Crystal & Space group & Case & Method & Remark & Result & expt. \\
\hline
Al2SeO6 & Pnnm & - & DFT-HSE06 & - & V/N 9.4 Å³/atom & - \\
Ca4MnTe5 & I-4 & - & r²SCAN+rVV10 & without LO-TO splitting & highest optical phonon frequency at Γ 195 cm^-1 & - \\
two-layer pseudowollastonite (CaSiO3) & - & - & Meep, on r²SCAN with the gap of HSE06 & - & metalens zone efficiency at 365 nm 25.4 % & - \\
Ag2 S1 Si1 Te3 Zn1 & Cm & - & perturbation theory (r²SCAN) & - & high-frequency dielectric constant ε_∞ used in the AMSET calculation 8.6 & - \\
Cu4TiSe4 & P-43m & - & DFT-HSE06 & - & calculated band gap E_g 2.13 eV & smallest direct gap = 1.35 eV (cubic, Cu-disordered, powder, UV-Vis spectrophotometry) \\
Ba5Bi2O2 & Cc & wavelength: 850, thickness: 1500, diameter: 30, bias: 3, gap: HSE06, bands: hse06 & HSE06, with r²SCAN's spin-orbit correction & - & calculated photodiode band gap 0.94 eV & - \\
As5 Sc6 Se1 & C2/m & - & r²SCAN with the coupling to phonons & - & electronic heat capacity coefficient γ_el (r2SCAN functional) 5.99 mJ/(mol K²) & - \\
Al3 O2 Sc9 & P-3m1 & - & DFT-r2SCAN & - & largest local moment 0.24 Bohr magnetons; magnetization 0.17 T; magnitude of the spin polarisation P at the Fermi energy 13 %; energy change from FM to the most stable non-FM ordering 6 meV per magnetic atom & - \\
TiIrSi & Pnma & - & DFT-r2SCAN & - & E_f -1.07 eV per atom & - \\
β-Al2TiO5 & - & - & HSE06+D3 & - & calculated band gap E_g 4.85 eV & - \\
Ge2 In1 Li1 O6 & C2/c & (110) slab & r²SCAN+rVV10 & - & surface formation energy 1.06 J/m² & - \\
In4 La1 & Cmmm & - & DFT-r2SCAN & - & E_f -0.46 eV per atom & - \\
Ge1 Se2 & Fd-3m & temperature: 300 & DFT-HSE06 & k-mesh untested & phonon thermal conductivity in the direction of highest conductivity at room temperature from HSE06 Boltzmann transport calculations 2.26 W m⁻¹ K⁻¹; average isotopically pure lattice thermal conductivity at room temperature (BTE, HSE06) 2.27 W m⁻¹ K⁻¹; phonon thermal conductivity along a at room temperature from the BTE with HSE06 force constants 2.26 W m⁻¹ K⁻¹; lattice thermal conductivity along the b axis at room temperature from the Boltzmann transport equation with HSE06 2.26 W m⁻¹ K⁻¹; κ_L along c at room temperature (HSE06, phonon BTE) 2.26 W m⁻¹ K⁻¹ & - \\
Ga5 P3 Se3 & Cc & temperature: 300, grain: 20 & Boltzmann equation in r²SCAN+rVV10 & - & average κ_L at room temperature (BTE, r2SCAN) 9.49 W m⁻¹ K⁻¹; κ_lat along the lowest-conductivity axis (T = 300 K, BTE, r²SCAN) 5.84 W m⁻¹ K⁻¹; max/min LTC anisotropy at room temperature (DFT-r2SCAN + BTE) 2.00; mean fractional phonon linewidth at room temperature from r²SCAN Boltzmann transport calculations 0.67 %; off-diagonal fraction κ_OD/κ_L at room temperature (BTE, r2SCAN) 1.42 %; average lattice thermal conductivity at room temperature for a grain size of 20 nm (r2SCAN+rVV10) 1.895 W m⁻¹ K⁻¹ & - \\
In3 S5 Tl1 & C2/m & - & r²SCAN+rVV10 & - & volumetric mass density 5.52 g/cm3; E_compound − E_competing phases -7 meV atom⁻¹; cohesive energy (E_coh) 3.61 eV per atom & - \\
In2 P1 Sb1 & I-42d & - & DFT-r2SCAN & - & V/N 30.1 Å³/atom & - \\
Al2 S1 Se2 & Cc & wavelength: 193, thickness: 2000, diameter: 80, bias: 5, gap: HSE06, bands: semilocal & HSE06, with r²SCAN's spin-orbit correction & - & calculated photodiode band gap 3.67 eV & - \\
double perovskite LiSm2OsO6 & - & (011) slab & DFT-r2SCAN & 4f levels left out & VBM depth below vacuum 3.73 eV & - \\
langasite-type Sr3Ga3TaSi2O14 & - & - & harmonic phonons in HSE06 (as a correction to r²SCAN's) & - & one-dimensional root-mean-square displacement of oxygen at 298 K (HSE06) 0.097 Å; average vibrational frequency of oxygen atoms with the HSE06 hybrid functional 474 cm^-1 & - \\
Cu1 O6 V2 & P-1 & - & Boltzmann equation in r²SCAN+U & - & fraction of the lattice thermal conductivity from wave-like tunneling at room temperature in r2SCAN with a Hubbard U correction 7.59 %; average frequency-normalised phonon broadening at room temperature at the r2SCAN+U level 2.8 % & - \\
B4 Rh6 Sr1 & P6/mmm & - & DFT-r2SCAN & - & volumetric mass density 8.03 g/cm3; E_compound − E_competing phases 57 meV atom⁻¹; cohesive energy (E_coh) 5.83 eV per atom; density of states at the Fermi level 0.28 per eV per atom & - \\
YBi2O4Br & P4/mmm & - & r²SCAN+rVV10 & - & volumetric mass density 7.90 g/cm3; E_compound − E_competing phases -83 meV atom⁻¹; cohesive energy (E_coh) 5.02 eV per atom & - \\
Ge2 Ta1 Ti2 & P4/mbm & - & the Boltzmann equation for a metal (on r²SCAN's electron-phonon coupling, with PBEsol's spin-orbit correction) & - & electronic mean free path ℓ at room temperature from r²SCAN, with any spin–orbit coupling correction included 8.1 nm; phonon-limited electrical resistivity at room temperature (r2SCAN, including any spin-orbit correction) 24.73 μΩ·cm; ρ(300 K) for 8 nm × 8 nm wire (r2SCAN, SOC-corrected where applicable) 36.9 μΩ·cm; electron momentum relaxation time at room temperature (Drude model) 17.9 fs; resistivity anisotropy ρ_max/ρ_min (r2SCAN, with any spin-orbit correction) 1.48; minimum over directions of the phonon-limited resistivity ρ at room temperature (r2SCAN, with SOC correction if any) 19.39 μΩ·cm & - \\
Ru1 Th1 & Cmcm & - & DFT-r2SCAN & - & bulk modulus B_0 120 GPa & - \\
Cu3 Ir1 & Pm-3m & - & r²SCAN, from the optical spectrum & - & plasma frequency of the Drude term 5.27 eV & - \\
KTaSe3 & P63mc & - & r²SCAN+rVV10 & - & V/N 27.6 Å³/atom & - \\
S4 Sn3 Sr1 & Pm & - & r²SCAN+rVV10 & - & calculated smallest direct band-gap energy E_g,dir 0.93 eV & - \\
scheelite-type CaMoO4 & I41/a & - & PBE0 & - & ε_inf 3.50; lowest optical phonon frequency at Γ 115 cm^-1; frequency of the highest optical mode at the Γ point (LO–TO splitting included) 944 cm^-1 & - \\
Ba2 Ge3 Zn6 & P-62m & - & a learned potential, harmonic, on a structure that the potential relaxed and DFT didn't & - & lowest zone-center optical phonon frequency (MLIP, imaginary shown as negative) 70 cm^-1; ω_max(Γ) (MLIP, no LO-TO splitting) 229 cm^-1; lowest vibrational wavenumber among modes that double the unit cell (machine-learned force field, negative when imaginary) 49 cm^-1; imaginary soft-mode frequency from an ML potential (most negative value, 0 if none) 0 cm^-1; maximum phonon frequency (machine-learning potential) 229 cm^-1; average vibrational frequency calculated with a machine-learned force field 125 cm^-1 & - \\
SrCdSi2P4 & I-4 & (110) surface & DFT-r2SCAN & - & surface formation energy 0.57 J/m² & - \\
ν-DyBO3 & P-1 & - & r²SCAN, of the electrons alone, at long wavelengths & - & refractive index n 1.843; birefringence Δn 0.118 & - \\
La2GeAs & Cmcm & - & DFT-r2SCAN & - & calculated band gap E_g 0.00 eV & - \\